Computed values

| Formula | Space group | System | Theory | Average volume per atom [Å^3/atom] | expt. |
|---|---|---|---|---|---|
| HfSnPt2S8 | C2/m | - | PET-OMat-S (machine-learned potential) | 22.2 | - |
| CdHgZn2S4 | P3m1, No. 156 | - | GGA-PBEsol | 22.0 | - |
| CuAgBr2 | P-4m2 | - | MS2 | 26.1 | - |
| antifluorite Li2S | Fm-3m, No. 225 | - | GGA-PBE | 15.4 | volume = 15.62 Å³/atom (diffraction) |
| SnHgSeTe | Pm, No. 6 | under biaxial strain of +0.8% in the (100) plane | rVV10 | 29.6 | - |
| NbCo4Ni3Si4 | Pm, No. 6 | - | PET-OMat-S (machine-learned potential) | 11.6 | - |
| α-LiAlO2 | R-3m, No. 166 | under biaxial strain of -1.2% in the (0001) plane | rigid-ion Morse (force field) | 7.8 | unstrained LiAlO2 (P41212): volume = 10.43 Å³/atom (345 K, diffraction) |
| MgY4ScRh2 | R-3m | - | SevenNet-l3i5 (machine-learned potential) | 23.4 | - |
| CoSi | Fm-3m, No. 225 | - | rSCAN | 12.5 | - |
| Fe2SnPb | P-6m2, No. 187 | - | GGA-PBEsol | 18.0 | - |
| Ga3AlN4 | P-43m, No. 215 | +1% uniaxial strain parallel to [111] | GGA-PBEsol | 11.2 | - |
| SiSb | P6/mmm, No. 191 | - | r2SCAN meta-GGA | 22.6 | - |
| KNaF2 | R-3m, No. 166 | - | r2SCAN meta-GGA | 15.2 | - |
| ZnSiN2 | P-6m2, No. 187 | - | DFT-LDA | 11.2 | - |
| Al2Se3 | P6_1, No. 169 | - | PET-OMat-S (machine-learned potential) | 25.7 | Al2Se3 (Cc): volume = 24.63 Å³/atom (diffraction) |
| 2H-MoTe2 | P6_3/mmc, No. 194 | 1 GPa | rev-vdW-DF2 | 24.7 | MoTe2 (P63/mmc) at ambient pressure: volume = 24.96 Å³/atom (diffraction) |
| ScCu2GaO4 | P-3m1 | - | LDA+U | 11.5 | - |
| PbCdSSe | P4/mmm, No. 123 | - | GGA-PBE | 25.5 | - |
| Hf3Zr4C2N5 | I4mm, No. 107 | under biaxial strain of +0.8% in the (001) plane | GGA-PBEsol | 12.0 | - |
| MnFe7B4 | Cmm2 | +1.2% biaxial strain in the (001) plane | MACE-MPA-0 (machine-learned potential) | 9.1 | - |
| MgGeTi2O6 | R3, No. 146 | - | GGA-PBEsol | 10.9 | - |
| Li8TiO6 | R-3 | - | GGA-PBEsol | 8.2 | - |
| AlB5N3P3 | Amm2, No. 38 | 1.5 GPa | PBE+D3(BJ) | 11.4 | - |
| Hg3NF3 | Pm-3m, No. 221 | - | GGA-PBE | 16.5 | - |